Calculated properties

Li<sub>2</sub>Ga<sub>2</sub>S<sub>3</sub>Te, 2D form, in the In<sub>2</sub>Ga<sub>2</sub>S<sub>3</sub>Te lattice
functional: PBE
mean distance to the nearest neighbour: 2.410 Å
height between the outermost atoms: 6.177 Å
mean distance from the Li site to its 4 nearest neighbours: 2.632 Å

orthorhombic SrCaZrVO<sub>6</sub> (Pmmm, no. 47)
functional: PBEsol
volume: 12 Å³ per atom

orthorhombic HfVH<sub>3</sub> (Cmcm, no. 63)
functional: MACE-MPA-0 (machine-learned potential)
remark: without LO-TO splitting
highest zone-center phonon frequency: 1589 cm⁻¹

monoclinic GeSiO<sub>4</sub> (P2<sub>1</sub>/c, no. 14), -0.75% uniaxial deformation along [001]
functional: PBEsol
hole mass (harmonic mean over directions): 1.265 m_e
energy relative to the unstrained cell: 0.474 meV/atom
uniaxial stress, positive in tension: -2.372 GPa

hexagonal SiGe (P6<sub>3</sub>/mmc, no. 194), +2.4% uniaxial deformation along [11-20]
functional: PBE0@PBE
computed band gap: 1.4 eV
observed: Si0.5Ge0.5 (alloy, amorphous): optical gap = 1.45 eV (film, hydrogenated a-Si,Ge:H, about 50 at.% Ge, glow discharge, Tauc plot)

H<sub>2</sub>FeO<sub>2</sub>, 2D form, biaxial strain ε<sub>∥</sub> = +1%
functional: LDA
net magnetic moment: 0.8 μB per atom

L12 LuPt3 (Pm-3m)
functional: PBEsol
density: 19.34 g/cm³
mean distance to the nearest neighbour: 2.847 Å
lattice constant a: 4.027 Å
mean distance from the Lu site to its 12 nearest neighbours: 2.847 Å
observed: a = 4.027 Å (diffraction)

geikielite (magnesium metatitanate), under 10 GPa pressure
functional: r2SCAN
computed band gap: 4.1 eV
observed: MgTiO3 (geikielite, R-3) at ambient pressure: band gap = 3.7 eV

Sn2Pb4C3Ge3 (P3m1)
functional: r2SCAN+rVV10
volume: 23 Å³ per atom

tetragonal InAl<sub>2</sub>Sb<sub>3</sub> (I-4m2, no. 119)
functional: r2SCAN
volume: 31 Å³ per atom

cubic Mo<sub>4</sub>GaSe<sub>8</sub>, biaxial ε<sub>∥</sub> = +1.6%, (001) plane
functional: HSE03
net magnetic moment: 0.1 μB per atom

orthorhombic WMoO<sub>6</sub> (Amm2, no. 38)
functional: PBE
remark: doubtful: it includes the strain energy of another functional's geometry
formation energy: -2.0 eV per atom

trigonal CoZr<sub>3</sub>Ni<sub>2</sub>Si<sub>3</sub> (P3m1, no. 156)
functional: vdW-DF-C09
remark: doubtful: it includes the strain energy of another functional's geometry
formation energy: -0.5 eV per atom

orthorhombic DyFeB<sub>3</sub>C (Pbam, no. 55)
functional: PBE
lattice constant a: 5.704 Å
lattice constant b: 11.09 Å
lattice constant c: 3.543 Å

monoclinic Ta<sub>3</sub>VO<sub>10</sub> (Pm, no. 6), -3% uniaxial deformation along [010]
functional: PBE
energy relative to the unstrained cell: 8.945 meV/atom
uniaxial stress, positive in tension: -6.705 GPa

rhombohedral Sc<sub>2</sub>InHf<sub>2</sub>N<sub>5</sub> (R-3m, no. 166), under 12 GPa pressure
functional: CHGNet 0.3.0 (machine-learned potential)
volume: 12 Å³ per atom

maricite sodium manganese(II) phosphate
functional: PBEsol
remark: not the ground state
largest spin moment on one atom: 4.061 μB

monoclinic ZnCrSi (C2, no. 5)
functional: SevenNet-l3i5 (machine-learned potential)
formation energy: 0.0 eV per atom

tetragonal LiAlHf<sub>2</sub>O<sub>6</sub> (P4/mmm, no. 123)
functional: r2SCAN
formation energy: -2.6 eV per atom

trigonal WMoN<sub>2</sub> (P3m1, no. 156), +3.6% uniaxial deformation along [11-20]
functional: PBE
volume: 10 Å³ per atom

monoclinic ZnN<sub>2</sub>H<sub>4</sub>S (P2<sub>1</sub>, no. 4)
functional: PBEsol
mean distance from the S site to its 6 nearest neighbours: 2.422 Å

rhombohedral PdCo (R-3m, no. 166), biaxial ε<sub>∥</sub> = -0.75%, (0001) plane
functional: PBEsol
remark: not the ground state
volume: 13 Å³ per atom

SrCaHf2O6 (Fm-3m)
functional: MACE-MPA-0 (machine-learned potential)
formation energy: -3.5 eV per atom

In4Te2SeS (P3m1), -3% biaxial strain in the (0001) plane
functional: PBE0
computed band gap: 1.6 eV